Computed values

formula  space group  method  longitudinal sound velocity [km/s]  shear wave velocity [km/s]  θ$_{Debye}$ [K]  measured
Nb  Im-3m  vdW-DF3-opt2  4.95  1.69  210  longitudinal speed of sound 5.06 km/s, transverse speed of sound 2.1 km/s (polycrystal, 293 K), Debye temperature 275 K (bcc, calorimetric, approximate)
Mn2SiO4  Pnma  PBE+U  6.64  3.42  493  longitudinal speed of sound 6.99 km/s (300 K, isotropic average, from elastic constants), transverse speed of sound 3.636 km/s (olivine, single crystal, 298 K, Hill average of single-crystal constants, resonance), Debye temperature 535.2 K (olivine, single crystal, 298 K, from elastic constants, Hill average of single-crystal constants, resonance)
face-centered cubic strontium  -  vdW-DF2  2.85  1.62  131  longitudinal speed of sound 2780 m/s, or 2.78 km/s (α (Cu type, fcc)), transverse speed of sound 1.45 km/s, Debye temperature 148 K (fcc)
rock salt muriate of potash  Fm$\bar{3}$m, no. 225  r²SCAN+D3  4.16  2.31  235  longitudinal speed of sound 3.92 km/s (298 K), transverse speed of sound 2.196 km/s (rock salt, single crystal, 298 K, Hill average of single-crystal elastic constants, ultrasonic pulse), Debye temperature 230 K (approximate)
Ba$_2$BiFeS$_5$  Pnma, no. 62  r²SCAN+D4  3.57  2.05  224  -
antifluorite Mg2Ge  Fm-3m  OFR2  6.16  3.93  466  Debye temperature 488 K
β-brass (CuZn)  Pm-3m  SCAN  4.64  2.10  268  Debye temperature 299 K
rutile-type manganous fluoride  -  PBEsol  5.72  2.62  365  longitudinal speed of sound 5.777 km/s (rutile, 298 K, isotropic Hill average from single-crystal elastic constants, ultrasonic pulse), transverse speed of sound 2.764 km/s (rutile, 293 K, Hill average of single-crystal constants, pulse ultrasonic), Debye temperature 402.7 K (rutile, 300 K, from elastic constants, Hill average of single-crystal constants, pulse ultrasonic)
cubic cobalt diselenide  -  BEEF-vdW  4.71  2.79  356  Debye temperature 345 K (calorimetric, low-temperature specific heat)
shandite Co$_3$Sn$_2$S$_2$  -  LDA  5.36  2.99  405  -
B32 LiIn  -  rev-vdW-DF2  3.06  1.37  142  -
chalcopyrite cadmium germanium diarsenide  -  AM05  4.20  2.31  260  longitudinal speed of sound 3.78 km/s, Debye temperature 257 K (chalcopyrite, 4.2 K, from elastic constants)